Calculated properties

Task: estimate the r2SCAN+rVV10 result for monoclinic AgCl8Ga2 in No. 12 (remark: the magnetic order is undecided).
Answer: magnetic moment per atom 0.0 Bohr magnetons per atom

Task: estimate the PBEsol+DMFT at 600 K, paramagnetic result for Cs2Co2Se2Cl in I4/mmm (double counting: following, kelvin: 600).
Answer: band gap of the paramagnetic state from DMFT 0.0 eV, correlation-induced mass enhancement calculated with DMFT 7.9, linear specific-heat coefficient γ (DMFT, per f.u.) 113.2 mJ/(mol K²), largest long-time local moment (z component, paramagnetic DMFT) 2.0 Bohr magnetons and largest equal-time local moment ⟨m_z²⟩^(1/2) from dynamical mean-field theory (DMFT) 2.17 Bohr magnetons

Task: estimate the r2SCAN+U result for Mn2ClF3 in Imm2.
Answer: formation enthalpy -2.5 eV per atom

Task: estimate the r2SCAN+rVV10 result for orthorhombic FGeN in No. 29.
Answer: magnetic moment per atom 0.0 Bohr magnetons per atom

Q: What does HSE06 give for orthorhombic BaS3Ti in No. 36?
A: The computed smallest direct gap is 0.56 eV.
As measured, BaS3Ti (quasi-1D hexagonal, P63cm) has a band gap of 0.28 eV (optical absorption).

Q: What does HSE06 give for antifluorite Li2S in No. 225?
A: The computed smallest direct gap is 5.35 eV.

Task: estimate the rev-vdW-DF2 result for rhombohedral HOTl in No. 160.
Answer: volume 19 Å^3/atom

Task: estimate the PBE result for L12 Fe3Ga in No. 221.
Answer: volume 12 Å^3/atom
When it is measured, the volume is 12.67 Å³/atom (diffraction).

Q: What does r2SCAN+rVV10 give for monoclinic CsOH·4H2O in No. 8?
A: The volume is 10 Å^3/atom.

Task: estimate the a learned potential, harmonic, on a structure that the potential relaxed and DFT didn't result for monoclinic BeGaO6Re in No. 4.
Answer: MLIP-predicted lowest ω_opt(Γ) (< 0 if imaginary) 45 cm⁻¹, ω_max(Γ) (MLIP, no LO-TO splitting) 1017 cm⁻¹, MLIP-predicted frequency of the softest cell-doubling mode (negative for an unstable mode) 25 cm⁻¹, largest imaginary phonon frequency from a machine-learning potential (given as negative, 0 if none) 0 cm⁻¹, highest phonon frequency from a machine-learned interatomic potential 1022 cm⁻¹ and first moment of the normalised phonon DOS from a machine-learned potential 450 cm⁻¹

Q: What does an optimally tuned hybrid (PBE-based) give for tetragonal GaO4P in No. 82?
A: The tuned fraction of short-range exact exchange is 36.0 % and the second central moment of the Wannier function used in the tuning procedure is 1.49 Å².

Q: What does r2SCAN+rVV10 give for orthorhombic At2Hg3Te2 in No. 24?
A: The density is 8.25 g cm⁻³ and the decomposition energy (negative if stable) is -35 meV per atom.

Q: What does HSEsol give for Mg2BeN2 in Ibam?
A: The formation enthalpy is -0.9 eV per atom.

Task: estimate the r2SCAN result for orthorhombic Nb2O6Sr in No. 60.
Answer: density 5.07 g cm⁻³, decomposition energy (negative if stable) 13 meV per atom and cohesive energy 6.64 eV per atom
Experiment gives Nb2O6Sr (P21/c) a density of 5.174 g/cm³ (from XRD lattice parameters).

Task: estimate the r2SCAN+rVV10 result for monoclinic B2O3 in No. 11.
Answer: density 2.09 g cm⁻³ and cohesive energy 6.76 eV per atom
In experiments on B2O3 (amorphous), the density is 1.844 g/cm³ (291 to 298 K). In experiments on B2O3 (phase not stated), the cohesive energy is 3145.7 kJ/mol, or 6.5206 eV per atom (298 K, standard enthalpy of atomisation).

Task: estimate the r2SCAN+rVV10 result for orthorhombic BaClInS2 in No. 26.
Answer: volume 28 Å^3/atom

Task: estimate the HSE06 result for AlPO4 in P21.
Answer: computed smallest direct gap 7.37 eV, density 2.12 g cm⁻³ and decomposition energy (negative if stable) -101 meV per atom
In experiments on AlPO4 (berlinite, hexagonal, P3121), the density is 2.618 g/cm³ (X-ray).

Q: What does r2SCAN+rVV10 give for tetragonal AsO3Tl in No. 114 (spin polarization neglected)?
A: The volume is 17 Å^3/atom.

Task: estimate the r2SCAN result for orthorhombic Cu2Ni5Y12 in No. 44.
Answer: highest magnetic moment on any atom 0.12 Bohr magnetons, saturation magnetization 0.06 T, Fermi-level spin polarization magnitude 20 % and energy by which FM order is favored over the best competing order 12 meV per magnetic atom

Q: What does HSE06 give for monoclinic BeN2Si in No. 8?
A: The computed smallest direct gap is 5.59 eV.

Task: estimate the r2SCAN result for Er2Rh3Ga in R-3m.
Answer: formation enthalpy -1.0 eV per atom

Task: estimate the r2SCAN result for CsPbBi in C2221.
Answer: formation enthalpy -0.4 eV per atom

Q: What does r2SCAN give for LiBO2 in P3121?
A: The volume is 7 Å^3/atom.
In the lab, LiBO2 (P21/c) shows a volume of 9.26 Å³/atom (diffraction).

Q: What does HSE06 give for triclinic B2FLi3O4 in No. 2?
A: The computed E_gap is 7.3 eV.